Compound  Symmetry  System  Method  Calculated band gap [eV]  expt.
(0 0 1)-oriented C54 TiSi2 surface  #70  t_film = 8.6 Å  PBE+rVV10L  0.0  bulk TiSi2 (Fddd): band gap = 0 eV (a metal, no gap)
tetragonal Sn2Mn  #140  -  DFT (LDA)  0.0  -
Sn4SO3  -  2D sheet  hybrid DFT (HSE06)  2.5  -
(0 0 1)-oriented pyrite CuS2 surface  -  t_film = 8.6 Å  r2SCAN+rVV10  0.0  bulk CuS2 (pyrite, Pa-3): band gap = 0 eV (a metal, no gap)
(0 1 0)-oriented monoclinic YLaO3 surface  #11  t_film = 5.6 Å  PBE0@PBE  4.6  -
monoclinic ZrHf2S6  #12  2D sheet, 2-layer-thick film  DFT (LDA)  0.9  -
zinc-blende SiGe  F-43m  -  HSE06@PBE  1.1  Si0.5Ge0.5 (alloy, amorphous): optical gap = 1.43 eV (film, hydrogenated a-Si,Ge:H, about 50 at.% Ge, magnetron sputtered, Tauc plot)
(0 1 0)-oriented orthorhombic GaIn2As3 surface  #44  t_film = 12.6 Å  hybrid DFT (HSE06)  1.2  -
(0 1 0)-oriented monoclinic ordered Hf0.5Ti0.5O2 surface  #11  t_film = 3.6 Å  hybrid DFT (HSE06)  5.4  Hf0.5Ti0.5O2 (orthorhombic, Pbcn): optical gap = 3.42 eV (film, annealed, indirect allowed transition, XPS Hf:Ti 0.38:0.62, optical absorption)
monoclinic WSSe  #6  -  hybrid DFT (HSE06)  1.3  WSSe (P3m1): optical gap = 1.9 eV (film, 1 layer, 0 K, photoluminescence)
ordered MoSe1.5Te0.5  -  2D sheet  GLLB-SC  2.0  -
rhombohedral C3Si5  #160  -  DFT (r2SCAN)  0.0  -
Ba2P  R-3m  (10-11) surface, 11.7 Å film  WC  0.0  -
orthorhombic Ru2P  #62  -  DFT (PBE)  0.0  -
γ-GaSe  -  2D sheet, 2-layer-thick film  DFT (LDA)  1.4  GaSe (R3m): band gap = 3.0 eV (film, doped, 2 layers, 77 K, Scanning tunnelling spectroscopy)
WMoS4  Cm  -  HSE06@PBE  1.3  WMoS4 (alloy, P63/mmc): band gap = 1.4 eV (photoluminescence at ambient conditions)